DFT (PBEsol) run on monoclinic ordered Ta₀.₄Nb₀.₆Ru (P2/m, no. 10), Hf replacing Ta (HfTa), 1/6 substitution finished: substitution energy = -0.36 eV
HSE06 hybrid DFT run on monoclinic Sr₂ZnNAs (P2₁/m, no. 11), (100)-oriented surface, 13.0-Å-thick slab finished: electron affinity χ = 1.46 eV
r2SCAN+D4 run on monoclinic ordered Hg₀.₁₂₅Zn₀.₈₇₅Se (Pm, no. 6), neutral Zn vacancy (VZn) (site 7 of 7), 32-atom supercell, referenced to the pure elements finished: defect formation enthalpy ΔHf = 3.61 eV
N12 run on scheelite-type ZrSiO₄ finished: theoretical energy band gap = 4.34 eV; vs measured: ZrSiO4 (I41/amd): band gap = 7.1 eV (estimate from synchrotron-excited luminescence spectra)
DFT (PBEsol) run on MoPt₂, film, in (001) orientation,, with a thickness of about 12 Å finished: WF = 5.57 eV
r2SCAN meta-GGA run on rhombohedral Au₃Cu (R3̄m, no. 166), (112̄0)-oriented surface, 5.7-Å-thick slab finished: WF = 4.81 eV
r2SCANh run on monoclinic Hf₃SnS₈ (P2/m, no. 10), vanadium replacing Hf (site 1 of 2), 1/6 substitution finished: theoretical width of the largest electronic gap close to EF = 0.946 eV, theoretical occupied-unoccupied gap = 0.946 eV, net magnetic moment of the simulation cell (spin only) = 1 μB, largest single-site spin moment (m_max) = 1.125 μB
r2SCAN meta-GGA run on tetragonal Sc₃BiTe₂ (I4/mmm, no. 139) finished: E_form = -1.15 eV per atom